Calculated properties

formula, space group, system, theory, remark, result, observed
RbC8, P6/mmm, -, CHGNet 0.3.0 (machine-learned potential), doubtful: it relaxed to a cell whose proportions differ from the given one's by over 8%, average volume per atom 15 Å3/atom, -
CuAu-ordered Ga2PAs, P-4m2, +1% biaxial strain in the (001) plane, r²SCAN+rVV10, -, "elastic strain energy 2.256 meV/atom; average in-plane normal stress (+ tensile, − compressive) 1.440 GPa", -
Al3Co, Pm-3m, -, GGA-PBEsol, without LO-TO splitting, highest optical phonon frequency at Γ 409 cm^-1, -
wurtzite GaSb, P63mc, -, GGA-PBE, -, "elastic stiffness coefficient c44 23.17 GPa; Poisson's ratio (Voigt–Reuss–Hill average) 0.242; calculated Vickers hardness (empirical relation) 4.223 GPa; speed of sound (longitudinal, polycrystalline) 3.937 km s⁻¹; polycrystalline shear wave velocity 2.297 km s⁻¹; elastic Debye temperature θD 244.1 K", "GaSb (F-43m): Poisson's ratio = 0.248 (isotropic average of measured elastic constants), longitudinal speed of sound = 4.26 km/s (298 K), transverse speed of sound = 2.52 km/s, Debye temperature = 265 K (bulk value); GaSb (sphalerite, F-43m): Knoop hardness = 4.48 GPa (varies by 0.27 GPa with indenter orientation)"
Ge2As2Te5, P-3m1, -, GW (G0W0 from PBE), -, theoretical band gap 0.4 eV, -
Ba2CuTlO5, P4/mmm, +3% biaxial strain in the (001) plane, GGA-PBE, -, average volume per atom 17 Å3/atom, unstrained Ba2CuTlO5 (P4/mmm): volume = 15.71 Å³/atom (diffraction)
LaGa2, P6/mmm, -, revPBE+D3(BJ), -, theoretical band gap 0.0 eV, "band gap = 0 eV (a metal, no gap)"
NbBSi2, R3m, (0001) plane strained biaxially by -1.5%, PET-OMAD-S (machine-learned potential), -, average volume per atom 13 Å3/atom, -
NbZrTi2Si4, Pmmm, uniaxial [001] strain of +0.8%, GGA-PBEsol, -, DOS within ~0.2 eV of EF 0.533 states/eV per atom; elastic strain energy 0.343 meV/atom; σ_uniaxial (tensile > 0) 1.155 GPa, -
InAlN2, P3m1, +1.5% uniaxial strain along [1-100], GGA-PBEsol, -, hole conductivity effective mass (directional harmonic mean) 0.400 m0; elastic strain energy 1.757 meV/atom; σ_uniaxial (tensile > 0) 3.098 GPa, -
ZB InP, -, uniaxial [110] strain of -1.5%, GFN1-xTB (tight binding), -, elastic strain energy 1.354 meV/atom; σ_uniaxial (tensile > 0) -1.096 GPa, -
MoReS2Se2, Cm, (100) plane strained biaxially by +1%, PBE+D3(BJ), -, largest Se–ligand distance in the first coordination shell 2.586 angstrom; strain perpendicular to the (100) plane -0.778 %, -
LiPt4Au2Cd, Pmmm, +2.4% biaxial (001) strain at constant perpendicular cell length, LDA, -, average nearest-neighbor distance ⟨dNN⟩ 2.787 angstrom; shortest Pt nearest-neighbour distance 2.759 angstrom; largest Pt–ligand distance in the first coordination shell 2.883 angstrom, -
S, C2/m, -, GGA-PBEsol, -, theoretical density 3.162 g/cm3; average nearest-neighbor distance ⟨dNN⟩ 2.366 angstrom; a-axis length 6.238 angstrom; b-axis length 3.447 angstrom; lattice constant c 4.704 angstrom; angle between the a and c axes of the conventional cell 93.20 °, "S (octahedral (orthorhombic), Fddd): density = 2.07 g/cm³ (273 K)"
MgZn2S3, P3m1, (0001) plane strained biaxially by +1%, PET-OMAD-S+D3(BJ) (machine-learned potential), -, "elastic strain energy 1.649 meV/atom; average in-plane normal stress (+ tensile, − compressive) 1.322 GPa", -
ordered Ge1.5Si1.5N4, C2, uniaxial [001] strain of -1.5%, PET-OMat-S (machine-learned potential), -, elastic strain energy 1.493 meV/atom; σ_uniaxial (tensile > 0) -3.019 GPa, -